DFT results

1. orthorhombic HfNI (Pmmn, no. 59): HSE computed minimum direct band gap 2.63 eV
2. triclinic NaI₃Br₃ (P-1, no. 2): r²SCAN+rVV10 mean atomic volume 35 Å³ per atom
3. AgNO3·H2O (C2): r²SCAN (remark: or more) maximum eigenvalue of the hole effective-mass tensor 50 m0
4. rhombohedral Na₃PO₃Se (R3c, no. 161): r²SCAN+rVV10 formation energy from the elements -2.0 eV per atom
5. cubic Pd₃TlO₄ (Fm-3m, no. 225): r²SCAN static k value 28
6. CaPb (Pm-3m): r²SCAN formation energy from the elements -0.6 eV per atom [experimental value: CaPb (P4/mmm): formation enthalpy = -119.7 kJ/mol]
7. LiCaBi (Pnma): HSE formation energy from the elements -0.9 eV per atom
8. PdSe2 (C2/c): optB86b-vdW formation energy from the elements -0.3 eV per atom
9. C15 Laves phase Pt₂Ba: r²SCAN solar absorption efficiency of a flat surface 47 %, plasmonic figure of merit −ε′/ε″ at 633 nm 0.00, reflectance at 633 nm 57 %, daylight transmittance at a film thickness of 10 nm 19 %, polarization contrast in reflectance at 633 nm 0 points, middle principal plasma frequency normalised by the highest 1
10. monoclinic RhAlCu₂O₄ (P2/m, no. 10): r²SCAN formation energy from the elements -1.5 eV per atom
11. orthorhombic RhBaSb₂ (Cmcm, no. 63): isotropic Eliashberg theory in PBEsol isotropic Migdal–Eliashberg critical temperature 0.3 K
12. hexagonal Ga₂CaP₂ (P6₃/mmc, no. 194): HSE computed bandgap energy 0.8 eV
13. monoclinic Hg₂AsOF₅ (Pm, no. 6): r²SCAN+D4 formation energy from the elements -1.8 eV per atom
14. monoclinic B₂CN₂ (Cm, no. 8): r²SCAN+rVV10 with independent particles and HSE06's gap, where absorption reaches 1 per μm (remark: by direct transitions alone, 0.05 eV above the indirect gap) photon energy at which the absorption coefficient reaches 1 μm⁻¹ 2.15 eV
15. LiVO3 (C2/m): DD-r²SCANH computed bandgap energy 4.9 eV [experimental value: LiVO3 (C2/c): band gap = 3.1 eV (powder, 295 K, diffuse reflectance)]
16. cubic CaLi (Pm-3m, no. 221): LDA mean atomic volume 29 Å³ per atom